First-principles data

crystal, symmetry, functional, volume [Å³/atom], experiment
In, I4/mmm, r2SCAN, 26.5, volume = 26.14 Å³/atom (diffraction)
AuCu3-type YIn3, Pm-3m, PBE, 25.2, volume = 24.33 Å³/atom (diffraction)
cubic TaC (tantalum(IV) carbide), F-43m, PET-OMat-S (machine-learned potential), 14.1, TaC (Fm-3m): volume = 11.04 Å³/atom (diffraction)
tetragonal BaTe2S, P-421m, r2SCAN, 34.0, -
trigonal WTiN2, P-3m1, PBE, 9.9, -
orthorhombic CoNiGeSi, Pmc21, r2SCAN, 12.4, -
PaSO, F-43m, MACE-MPA-0 (machine-learned potential), 18.4, -
orthorhombic MoGe2 (molybdenum digermanide), Pnma, PET-MAD-S 1.6 (machine-learned potential), 15.6, volume = 15.65 Å³/atom (diffraction)
monoclinic HfZrTa2Te8, P2/m, PBE+D3(BJ), 26.7, -
monoclinic BiSb3STe5, Cm, PBE+D3(BJ), 30.5, -
monoclinic BiSbSeTe2, C2/m, rev-vdW-DF2, 31.9, -
cubic Hf3ZrN4, Pm-3m, PBEsol, 11.4, -
orthorhombic Ta2NbGe6, C222, PBE, 16.4, -
rhombohedral ZnHgSTe, R3m, PBE, 28.1, -
InBSb2, P3m1, PBEsol, 25.3, -
tetragonal Bi2O2Se (bismuth oxyselenide), I4/mmm, SevenNet-0 (machine-learned potential), 19.1, volume = 18.49 Å³/atom (diffraction)